Q: What does HSEsol give for Mo2InSn3 (space group Fmm2)?
A: The density of states within about 0.2 eV of the Fermi level is 0.457 states/eV per atom.

Task: estimate the HSE06 result for O₅SeW₂ (space group I4/mmm).
Answer: calculated band gap 0.0 eV

Task: estimate the r2SCAN result for Ca₂F₆Hg (space group Immm) ((001) plane strained biaxially by -2.4%).
Answer: lowest optical phonon at the zone centre (negative if imaginary) 103.6 cm⁻¹, mean electronic relative permittivity 2.532 and long-wavelength refractive index (mean over directions) 1.591

Q: What does rVV10 give for PbBi2S4 (space group R-3m)?
A: The volume is 27 Å³/atom.
In the lab, PbBi2S4 (Pnma) shows a volume of 25.19 Å³/atom (diffraction).

Task: estimate the MS-PBEl result for AlKSe₂ (space group I4̄2d).
Answer: volume 30 Å³/atom

Task: estimate the HSE06 result for AlAs₅Ga₂In₂ (space group I4̄m2) ((001) plane strained biaxially by +1.6%).
Answer: volume 25 Å³/atom

Q: What does r2SCAN+D3(BJ) give for S₃ScY (space group C2/m) (remark: doubtful)?
A: The electron effective mass is 0.73 m_e.

Q: What does LDA give for NaSrCdBi (space group F-43m)?
A: The lowest optical phonon at the zone centre (negative if imaginary) is 57.58 cm⁻¹.

Q: What does r2SCAN give for V₂C (divanadium carbide) (space group R3̄m)?
A: The formation energy is -0.5 eV/atom.
In experiments on V2C (phase not stated), the formation enthalpy is -147.4 kJ/mol, or -0.5092 eV/atom.

Q: What does HSE06 give for hexagonal delafossite CuO₂Sc (applied [0001]–[112̄0] shear of +1.12%)?
A: The calculated band gap is 3.7 eV.
In the lab, unstrained CuO2Sc (phase not stated) shows an optical gap of 3.3 eV.

Task: estimate the optB86b-vdW result for SrZn₅ (space group P6/mmm).
Answer: density of states within about 0.2 eV of the Fermi level 0.406 states/eV per atom

Q: What does PBEsol give for La2AlPb (space group Amm2)?
A: The lowest optical phonon at the zone centre (negative if imaginary) is 73.35 cm⁻¹.

Task: estimate the HSE12 result for AgAl₂BrO₃ (space group Cm).
Answer: volume 15 Å³/atom

Task: estimate the r2SCAN result for AuMgRuZr (space group P4mm).
Answer: density 9.772 g/cm³, mean distance to the nearest neighbour 2.762 Å, lattice constant a 3.273 Å, lattice constant c 6.559 Å and mean distance from the Au site to its 14 nearest neighbours 3.064 Å

Q: What does r2SCAN+rVV10 give for CaPZr (space group P4/nmm)?
A: The volume is 22 Å³/atom.

Task: estimate the PET-OMat-S (machine-learned potential) result for CuNiP (space group F4̄3m).
Answer: longitudinal speed of sound in a polycrystal 5.673 km/s, transverse speed of sound in a polycrystal 2.728 km/s and elastic Debye temperature 390.5 K

Q: What does PBEsol give for Cu₂LuO₂ScTe₂ (space group P4mm) (remark: without LO-TO splitting)?
A: The highest zone-center phonon is 515 cm-1.

Q: What does LDA give for CuMgZn₂ (space group Cmmm)?
A: The density of states within about 0.2 eV of the Fermi level is 0.303 states/eV per atom and the mean Fermi velocity is 11.33 10⁵ m/s.

Task: estimate the PBEsol result for BaCuO2 (space group Cmmm).
Answer: volume 15 Å³/atom

Q: What does r2SCAN give for AlCo₂Si₂ (space group P3̄m1) ((0001) plane strained biaxially by +1%)?
A: The volume is 12 Å³/atom.

Task: estimate the mBEEF result for Ag₃BiTe₄ (space group I4/mmm) (in the In₃BiTe₄ lattice) (remark: doubtful).
Answer: density of states within about 0.2 eV of the Fermi level 0.723 states/eV per atom

Task: estimate the r2SCAN+rVV10 result for CoMnRhSi (space group F4̄3m) (remark: doubtful: it includes the strain energy of another functional's geometry).
Answer: formation energy -0.6 eV/atom

Q: What does GFN1-xTB (tight binding) give for PbSe₂ (lead diselenide) (space group I4/mcm) (uniaxial [100] strain of +1.5%, laterally clamped)?
A: The energy relative to the unstrained cell is 2.467 meV/atom and the uniaxial stress, positive in tension is 2.236 GPa.

Task: estimate the HSE06 result for INaO₆Sr₂ (space group R3̄).
Answer: calculated smallest direct gap 4.819 eV